Ti3Ni2Cu [P-3m1, No. 164] by EAM (force field) -> Voigt–Reuss–Hill shear modulus 40.30 GPa, Young's modulus (Voigt–Reuss–Hill average) 109.1 GPa, elastic stiffness coefficient c11 217.7 GPa, elastic stiffness coefficient c12 91.41 GPa, elastic stiffness coefficient c13 64.79 GPa, elastic stiffness coefficient c33 245.1 GPa
MgCoCu2B [P4/mmm, No. 123] by PET-OMat-S (machine-learned potential) -> elastic stiffness coefficient c44 35.34 GPa, ν_VRH 0.319, vL (polycrystal) 5.778 km/s, speed of sound (shear waves, polycrystal) 2.977 km/s, Debye temperature from elastic wave velocities 432.2 K
scheelite-type lanthanum orthoarsenate by HSE06 -> heat of formation -2.5 eV per atom [experiment: LaAsO4 (P21/c): formation enthalpy -1556.9 kJ/mol (298 K)]
Y4Al5Zn [Amm2], +1% uniaxial strain along [100] by r2SCAN -> density of states within about 0.2 eV of the Fermi energy 0.723 states/eV per atom, E_strain 0.814 meV per atom, uniaxial normal stress (compression negative) 1.232 GPa
Ga3B2N4Sb [Cm, No. 8] by r2SCAN -> average first-shell bond length around the B site 1.675 Å
TaMn2S6 [C2/m, No. 12], spins ferromagnetic by r²SCAN+D3(BJ) -> density of states within about 0.4 eV of the Fermi energy 0.442 states/eV per atom, DOS spin polarization near EF -19.57 %, highest spin magnetic moment among all atomic sites 2.884 μ_B
Sc3AsS3 [P21/m] by PBEsol -> heat of formation -1.8 eV per atom
HfZrTaS6, free-standing 2D crystal, +2.4% biaxial strain in its plane by AM05 -> density of states within about 0.2 eV of the Fermi energy 0.375 states/eV per atom, E_strain 12.93 meV per atom, average in-plane stress σ2D (+ tensile, − compressive) 2.260 N/m
barium fluosilicate [R-3, No. 148] by PBEsol -> volume 14 Å^3/atom [experiment: BaSiF6 (R-3m): volume 13.08 Å³/atom (diffraction)]
Ni3GeS4 [Pmm2, No. 25] by SevenNet-l3i5 (machine-learned potential) -> Voigt–Reuss–Hill shear modulus 18.96 GPa, Young's modulus (Voigt–Reuss–Hill average) 53.12 GPa, ν_VRH 0.401, vL (polycrystal) 4.980 km/s, speed of sound (shear waves, polycrystal) 2.024 km/s, Debye temperature from elastic wave velocities 265.8 K
W3MnSe8 [R-3m, No. 166] by LDA -> density of states within about 0.4 eV of the Fermi energy 0.569 states/eV per atom, DOS spin polarization near EF 14.28 %, highest spin magnetic moment among all atomic sites 2.728 μ_B
AgPS [Pnma], at 2 GPa by HSE06 -> calculated band gap 0.9 eV
Sr3In2O4Te2 [R-3m], on the lattice of Sr3Bi2O4Te2 by rVV10 -> density of states within about 0.4 eV of the Fermi energy 0.336 states/eV per atom
Mn2GaAl [P4/mmm, No. 123] by HLE17 -> magnetization M 1.6 μB per atom
LaPt5As [P4/mmm] by r2SCAN -> density of states within about 0.2 eV of the Fermi energy 0.369 states/eV per atom
Ta7Ni [Im-3m], +2.25% biaxial strain in the (110) plane by r2SCAN -> volume 17 Å^3/atom